FeCo₆Pt in P4/mmm, #123 (-0.75% (110) biaxial strain) was studied in DFT-PBEsol, where its volume equals 11.2 Å³/atom. Within GW (G₀W₀@PBE), CdI2-type MgI2 in P-3m1 (+2.4% biaxial strain in the (0001) plane, other dimensions held) is found to have a theoretical smallest direct gap of 5.016 eV. Within MACE-MPA-0 (machine-learned potential), CeIr5 in P6/mmm is found to have a volume of 17.7 Å³/atom. Measurements on CeIr5 (P6/mmm) find a volume of 17.43 Å³/atom (diffraction). Within DFT (LDA), Li₂TaVO₆ in C2/m, #12 is found to have a density of 5.357 g/cm³, a mean distance to the nearest neighbour of 1.898 Å, a lattice constant a of 4.850 Å, a lattice constant b of 9.241 Å, a lattice constant c of 9.696 Å and a β of the conventional cell of 102.8 °.